* pyrite-type magnesium ditelluride (space group Pa-3, No. 205), (111) plane strained biaxially by -1.5%: PET-OMat-S+D3(BJ) (machine-learned potential) average volume per atom 27.8 Å³/atom; vs observed: unstrained MgTe2 (Pa-3): volume 28.89 Å³/atom (diffraction)
* tetragonal Hf2NbN3 (space group I4/mmm, No. 139), under uniaxial strain of +2.4% in the [001] direction, other dimensions fixed: MACE-MPA-0 (machine-learned potential) E_strain 9.548 meV/atom, uniaxial stress (+ tensile, − compressive) 10.49 GPa
* trigonal Ba2CrVS6 (space group P-3m1, No. 164): DFT-PBE computed E_gap 0.00 eV
* orthorhombic HfZr2N3 (space group Cmcm, No. 63): DFT-PBEsol a 4.534 Å, b 13.60 Å, unit-cell parameter c 4.535 Å, ρ 9.572 g/cm^3, average nearest-neighbor distance 2.248 Å, shortest N nearest-neighbour distance 2.223 Å
* GaAl2As3 (space group P3m1): DFT-PBEsol ρ 4.232 g/cm^3, average nearest-neighbor distance 2.454 Å, a 4.010 Å, unit-cell parameter c 9.816 Å, avg. NN distance at the As site (4 neighbors) 2.455 Å
* orthorhombic germanium difluoride (space group P212121, No. 19): DFT (LDA) electron effective mass m* 1.20 m_0
* Na3Cl2Br (space group I4/mmm): SevenNet-0 (machine-learned potential) average volume per atom 24.6 Å³/atom
* Hg2NBr (space group R3m), at 8 GPa: PET-OMat-S+D3(BJ) (machine-learned potential) lowest zone-center optical phonon frequency (negative if imaginary) 17.54 1/cm
* tetragonal B2PN (space group P-4m2, No. 115): DFT-PBEsol lowest zone-center optical phonon frequency (negative if imaginary) 401.6 1/cm
* AgAl (space group R-3m), -3% uniaxial strain along [1-100], other dimensions held: MACE-MPA-0 (machine-learned potential) E_strain 5.198 meV/atom, uniaxial stress (+ tensile, − compressive) -3.578 GPa
* corundum-type indium oxide: optB88-vdW (remark: doubtful: it includes the strain energy of another functional's geometry) energy per atom referenced to the Pbca structure -7.57 meV/atom
* orthorhombic CdZrNi2In (space group Cmmm, No. 65), uniaxial [001] strain of -1%: DFT-r2SCAN DOS within ~0.2 eV of EF 0.541 states/eV per atom
* hexagonal B6N5P (space group P-62m, No. 189): rev-vdW-DF2 a 4.569 Å, unit-cell parameter c 6.642 Å, ρ 2.293 g/cm^3, average nearest-neighbor distance 1.499 Å
* rhombohedral ScBiAl2O6 (space group R3, No. 146): SCAN reciprocal of the direction-averaged inverse hole effective mass 1.716 m_0
* monoclinic iron oxychloride (space group P2/c, No. 13): rev-vdW-DF2 largest on-site spin moment 3.554 Bohr magnetons
* rocksalt tin monosulfide (space group Fm-3m, No. 225): MACE-MPA-0 (machine-learned potential) average volume per atom 25.1 Å³/atom; vs observed: volume 24.39 Å³/atom (diffraction)